DFT results

Compound & Space group & Case & Functional & Remark & Result & experiment \\
\hline
GaIn$_5$Sb$_6$ & P3m1, No. 156 & - & DFT (LDA) & - & average volume per atom 32.9 Å³/atom & - \\
Na2NiAlF7 & Imma & +2.4% shear strain between [100] and [001] & DFT-PBEsol & - & net spin moment 0.18 μB per atom & unstrained Na2NiAlF7 (Imma): saturation moment per atom = 0.0136 μB (spontaneous moment, extrapolated to 0 K, magnetisation) \\
C$_2$GeSi$_9$ & Cm, No. 8 & (010)-plane biaxial strain: +3%, cell clamped out of plane & DFT-r2SCAN & - & average nearest-neighbor distance 2.121 Å; shortest C nearest-neighbour distance 1.969 Å; longest C bond length in the first coordination shell 2.103 Å & - \\
2H-SZn & - & - & PBE+D3(BJ) & - & average volume per atom 19.4 Å³/atom & volume = 19.81 Å³/atom (diffraction) \\
SiSn & Cm, No. 8 & - & DFT-r2SCAN & - & density 4.540 g/cc; average nearest-neighbor distance 2.492 Å; a-axis lattice constant 14.03 Å; lattice parameter b 4.207 Å; lattice parameter c 6.018 Å; lattice parameter β (conventional cell) 115.0 ° & - \\
In$_3$La & Pm$\bar{3}$m, No. 221 & - & PET-OMAD-S (machine-learned potential) & - & E$_{form}$ -0.47 eV/atom & formation enthalpy = -49.94 kcal/mol (AuCu3 type, 298 K, DTA) \\
Co$_7$Cu & P4/mmm, No. 123 & (001) biaxial strain, ε = -1.5% & DFT-PBEsol & - & net spin moment 1.41 μB per atom & - \\
AsCs$_3$ & Fm$\bar{3}$m, No. 225 & P = 2 GPa & DFT (LDA) & doubtful & relative permittivity ε$_r$ (electronic contribution, averaged over directions) 9.568; mean long-wavelength refractive index 3.093 & - \\
1T-CrTe$_2$ & - & - & SevenNet-0 (machine-learned potential) & doubtful: it includes the strain energy of another functional's geometry & E$_{form}$ -0.26 eV/atom & - \\
A15 SnZr$_3$ & Pm$\bar{3}$n, No. 223 & - & DFT-r2SCAN & - & electronic density of states near the Fermi level (within about 0.2 eV) 1.278 states/eV per atom & - \\
Ag$_2$Sr & Imma, No. 74 & (001) biaxial strain, ε = +1% & DFT-PBE & - & average volume per atom 26.6 Å³/atom & unstrained Ag2Sr (Imma): volume = 25.57 Å³/atom (diffraction) \\
Nb2TiVSi4 & Pmm2 & +1.2% uniaxial strain along [100] & DFT-PBEsol & - & electronic density of states near the Fermi level (within about 0.2 eV) 0.508 states/eV per atom; E$_{strained}$ − E$_{unstrained}$ 0.560 meV per atom; uniaxial stress σ (positive in tension) 0.696 GPa & - \\